First-principles data

Ti6Co7Al16 [Fm-3m, No. 225] | DFT (r2SCAN) | E_f: -0.50 eV atom⁻¹
RhSeSO8 [Cm, No. 8] | rev-vdW-DF2 | E_f: -0.84 eV atom⁻¹
HfGeO4 [P21212, No. 18] | DFT (LDA) (remark: doubtful: it includes the strain energy of another functional's geometry) | E_f: -2.90 eV atom⁻¹
V8Au2AlSiB4 [Imm2, No. 44] | vdW-DF3-opt1 (remark: doubtful: it includes the strain energy of another functional's geometry) | E_f: -0.31 eV atom⁻¹
TaSn2PtSe8 [Pm, No. 6], freestanding sheet, 1 layer thick | r2SCAN+rVV10 (remark: doubtful: it includes the strain energy of another functional's geometry) | E_f: -0.46 eV atom⁻¹
HfTi2Ga2 [P4/mbm] | hybrid DFT (HSE06) | E_f: -0.45 eV atom⁻¹
TiNiGe2 [P4/nmm, No. 129] | r2SCAN-L (remark: doubtful: it includes the strain energy of another functional's geometry) | E_f: -0.38 eV atom⁻¹
MoCl3Br [Immm, No. 71] | rVV10 | E_f: -1.03 eV atom⁻¹
CsSrTeF [P4/nmm, No. 129] | DFT (PBEsol) | E_f: -2.03 eV atom⁻¹
CsRbHCl [R3m] | DFT (LDA) (remark: doubtful: it includes the strain energy of another functional's geometry) | E_f: -1.18 eV atom⁻¹
Pd2NiAu [R-3m] | hybrid DFT (HSE06) (remark: doubtful: it includes the strain energy of another functional's geometry) | E_f: -0.22 eV atom⁻¹
Zr2Al3 [Fdd2, No. 43] | PET-OMat-S (machine-learned potential) | E_f: -0.53 eV atom⁻¹; vs experimental value: formation enthalpy -298 kJ/mol (orthorhombic Al3Zr2 type (oF40), 298 K, solution calorimetry in liquid Al)
Mg4NiO5 [C2/m, No. 12] | r2SCAN+rVV10 (remark: doubtful: it includes the strain energy of another functional's geometry) | E_f: -2.66 eV atom⁻¹
MnCrIr6 [P-6m2, No. 187] | r2SCAN+rVV10 | E_f: -0.20 eV atom⁻¹
Cd5HgTe6 [P31m, No. 157] | vdW-DF-cx (remark: doubtful: it includes the strain energy of another functional's geometry) | E_f: -0.28 eV atom⁻¹
HfNiSi3 [Cmmm, No. 65] | DFT (PBEsol) | E_f: -0.62 eV atom⁻¹
MgAg3Ga3 [R-3m, No. 166] | hybrid DFT (HSE06) (remark: doubtful: it includes the strain energy of another functional's geometry) | E_f: 0.00 eV atom⁻¹
ordered Hg0.5Zn0.5S0.75Te0.25 [P3m1, No. 156] | DFT (LDA) (remark: doubtful: it includes the strain energy of another functional's geometry) | E_f: -0.43 eV atom⁻¹
At2Br [C2, No. 5], freestanding sheet, 1 layer thick | rev-vdW-DF2 (remark: doubtful: it includes the strain energy of another functional's geometry) | E_f: -0.25 eV atom⁻¹
TiHf6Zr2 [Amm2] | r2SCAN+rVV10 | E_f: 0.04 eV atom⁻¹
Rb2TeCl4I2 [I4/m, No. 87] | DFT (LDA) | E_f: -1.59 eV atom⁻¹
Co5Cu2 [P3m1, No. 156] | hybrid DFT (HSE06) (remark: doubtful: it includes the strain energy of another functional's geometry) | E_f: 0.06 eV atom⁻¹
Mo10CuRhAl4 [I-42m, No. 121] | optPBE-vdW (remark: doubtful: it includes the strain energy of another functional's geometry) | E_f: -0.12 eV atom⁻¹
BaCdOPo [P63mc] | DFT (r2SCAN) | E_f: -1.62 eV atom⁻¹
ordered Co2Si0.75Ge0.25 [Pm, No. 6] | hybrid DFT (HSE06) (remark: doubtful: it includes the strain energy of another functional's geometry) | E_f: -0.18 eV atom⁻¹
ordered Sn0.5Ge0.5SSe [P21/m, No. 11] | DFT (r2SCAN) (remark: doubtful: it includes the strain energy of another functional's geometry) | E_f: -0.30 eV atom⁻¹
VTe2H [R3m], sheet, 1 layer | DFT (r2SCAN) (remark: doubtful: it includes the strain energy of another functional's geometry) | E_f: -0.27 eV atom⁻¹
ordered BaCdPBr0.75Cl0.25 [R3m, No. 160] | r2SCAN+D3(BJ) (remark: doubtful: it includes the strain energy of another functional's geometry) | E_f: -1.31 eV atom⁻¹
ordered KAlSe1.5S0.5 [P1, No. 1] | PET-OMat-S (machine-learned potential) | E_f: -1.19 eV atom⁻¹
GeS [P63mc, No. 186] | hybrid DFT (HSE06) (remark: doubtful: it includes the strain energy of another functional's geometry) | E_f: -0.15 eV atom⁻¹; vs experimental value: GeS (orthorhombic, Pnma): formation enthalpy -69 kJ/mol
ordered Zn0.5Cd0.5SnO3 [R3, No. 146] | DFT (r2SCAN) (remark: doubtful: it includes the strain energy of another functional's geometry) | E_f: -1.67 eV atom⁻¹
CsAlTe2 [I4/mcm] | DFT (r2SCAN) | E_f: -0.98 eV atom⁻¹